With HSE12s, we obtain for Ge3Si5 (space group R3m, #160) a calculated band-gap energy of 0.9 eV.

Calculations on K2HfCl2I4 (space group C2/m) with HSE06 hybrid DFT yield a calculated band-gap energy of 3.0 eV.

With mBEEF, we obtain for Hf3SnO8 (space group I-42m, #121) (+3.6% isotropic strain within the (001) plane) a calculated band-gap energy of 3.6 eV.

With HSEsol, we obtain for Sr2IrRhIn4 (space group Amm2) a calculated band-gap energy of 0.0 eV.

With r2SCAN meta-GGA, we obtain for CrAu5 (space group Cmmm, #65) (at the lattice parameters of WAu5) a calculated band-gap energy of 0.0 eV.

With DD-PBE0, we obtain for berndtite (SnS2) (space group P-3m1, #164) (uniaxially strained by -1% along [1-100]) a calculated band-gap energy of 2.2 eV. In the lab, SnS2 (P-3m1) shows a band gap of 2.22 eV (single crystal, n-type, grown by chlorine vapor transport).

Calculations on Al2Se3 (space group R-3c) with r2SCAN meta-GGA yield a calculated band-gap energy of 1.9 eV. In the lab, Al2Se3 (wurtzite, P63mc) shows a band gap of 3.1 eV (298 K).

Calculations on PtSiS (space group Pca2_1, #29) with r2SCAN meta-GGA yield a calculated band-gap energy of 1.4 eV.

Calculations on anatase-type ZrO2 (+2.4% (110) biaxial strain, out-of-plane dimension fixed) with HSE06 hybrid DFT yield a calculated band-gap energy of 5.4 eV. Measurements on unstrained ZrO2 (P21/c) find a band gap of 5.5 eV.

With BLYP+D3(BJ), we obtain for cinnabar-type HgO (+3% isotropic strain within the (11-20) plane) a calculated band-gap energy of 1.3 eV. In the lab, unstrained HgO (Pnma) shows a band gap of 1.9 eV (powder).

With r2SCAN+rVV10, we obtain for Hg2Zn3S2Te3 (space group R3m, #160) (-1% isotropic strain within the (10-10) plane) a calculated band-gap energy of 0.0 eV.

With r2SCAN+SOC, we obtain for SrMgSi4 (space group P6/mmm, #191) a calculated band-gap energy of 0.0 eV.